Computed values

compound, space group, case, experiment, method, remark, result
NiFeSr2O6, Fm-3m, -, -, r2SCAN, doubtful, spin polarisation of the electronic states near the Fermi level -15.30 %
L12 Fe3Ni, Pm-3m, "(111) surface, 8.0 Å film", -, PBEsol, -, spin polarisation of the electronic states near the Fermi level -37.59 %; maximum spin magnetic moment on a single atom 2.637 μ_B
MnPdCaGe2, I-4m2, "(100) surface, 8.3-Å-thick slab", -, HSE06, doubtful, spin polarisation of the electronic states near the Fermi level 10.16 %
NaCl-type neptunium monotelluride, -, "(110) surface, 10.8-Å-thick slab", -, r2SCAN, doubtful, spin polarisation of the electronic states near the Fermi level 56.58 %
Pt9RuMg2, P4/mmm, "Fe-for-Ru substitution, 1 of 4 replaced", -, r2SCAN, -, spin polarisation of the electronic states near the Fermi level 5.54 %; maximum spin magnetic moment on a single atom 3.581 μ_B
SnWS4, -, "Cr-for-Sn substitution in a sheet, 1 of 6 replaced", -, r2SCAN, -, spin polarisation of the electronic states near the Fermi level 5.77 %; total magnetic moment per cell 0.979 μ_B; maximum spin magnetic moment on a single atom 2.347 μ_B
CoLuH3, Cmcm, "(100) surface, 5.3-Å-thick slab", -, HSE06, doubtful, spin polarisation of the electronic states near the Fermi level -1.03 %
Cu2Ti3CrS8, R-3m, "N substituting for S (next to 1 Cu and 3 Ti), 1 in 16", -, r2SCAN, not the ground state; doubtful, spin polarisation of the electronic states near the Fermi level -23.76 %; total magnetic moment per cell 5.09 μ_B
Ni2Pt4Fe3, C2/m, "(100) surface, 7.8-Å-thick slab", -, r2SCAN, doubtful, spin polarisation of the electronic states near the Fermi level -47.34 %
Ni5PdPtFe, Amm2, "Ga-for-Pt substitution, 1 of 4 replaced", -, r2SCAN, "doubtful: the average over energy may be far from the value at the Fermi level itself, and can even change the other way", spin polarisation of the electronic states near the Fermi level -63.77 %
Pt2Ni3Cu5, P-6m2, "Au substituting for Ni (site 2 of 2), 11.1% Au", -, r2SCAN, "doubtful: the cells may be in different spin or electronic states, so their differences needn't come from the stated change", spin polarisation of the electronic states near the Fermi level -22.77 %; total magnetic moment per cell 1.405 μ_B
CaIrO3, Cmcm, -, -, HSE06, -, spin polarisation of the electronic states near the Fermi level -100 %
Zn2Fe, Cmcm, "(001) surface, 4.2-Å-thick slab", -, PBEsol, -, spin polarisation of the electronic states near the Fermi level -52.54 %; maximum spin magnetic moment on a single atom 2.342 μ_B
Zr2TiZn3, -, "(101) film, about 12 Å thick ({310} on the underlying cubic axes), with Mg for the outermost Zn", -, r2SCAN, -, spin polarisation of the electronic states near the Fermi level 12.52 %; maximum spin magnetic moment on a single atom 1.032 μ_B
InPd2Np2, P4/mbm, "(100) surface, 3.8-Å-thick slab", -, HSE06, not the ground state, spin polarisation of the electronic states near the Fermi level 48.11 %; maximum spin magnetic moment on a single atom 3.788 μ_B
MnCr2Ti, F-43m, "neutral Ti vacancy, 32-atom supercell", -, r2SCAN, doubtful, spin polarisation of the electronic states near the Fermi level -57.56 %; maximum spin magnetic moment on a single atom 2.550 μ_B
CoIr3, I4/mmm, "(100) surface, 5.6-Å-thick slab", -, r2SCAN, -, spin polarisation of the electronic states near the Fermi level -7.91 %; maximum spin magnetic moment on a single atom 2.175 μ_B
L12 Pd3Mn, Pm-3m, "(111) surface, 11.1-Å-thick slab", -, r2SCAN, -, spin polarisation of the electronic states near the Fermi level -31.31 %; maximum spin magnetic moment on a single atom 4.252 μ_B
C14 Laves phase Ni2U, -, "La-for-U substitution, 1 of 12 replaced", -, PBEsol, -, spin polarisation of the electronic states near the Fermi level 24.22 %
Mo2Ru3Ni, P-6m2, "(11-20) surface, 6.8 Å film", -, LDA, "doubtful: the run may have ended in a false, metastable or unconverged electronic or spin state", spin polarisation of the electronic states near the Fermi level -2.35 %; maximum spin magnetic moment on a single atom 0.123 μ_B
Ni2CoW, I4/mmm, "(100) surface, 5.2-Å-thick slab", -, HSE06, -, spin polarisation of the electronic states near the Fermi level -8.62 %; maximum spin magnetic moment on a single atom 1.983 μ_B
Ca2Cr3O8, C2/m, "neutral Ca vacancy, 26-atom cell", -, r2SCAN+rVV10, -, spin polarisation of the electronic states near the Fermi level 100 %; total magnetic moment per cell 10 μ_B; maximum spin magnetic moment on a single atom 1.867 μ_B
MnCoGe, Pnma, -, "ordered moment 3.54 μB (for Mn, 1.2 K, neutron powder diffraction)", PBEsol, -, spin polarisation of the electronic states near the Fermi level -29.37 %; maximum spin magnetic moment on a single atom 3.012 μ_B
Cu2Ni3Co, -, "(0001)-oriented slab, thickness ≈ 12 Å, Pt substituted for the outermost Ni", -, PBEsol, doubtful, spin polarisation of the electronic states near the Fermi level -53.01 %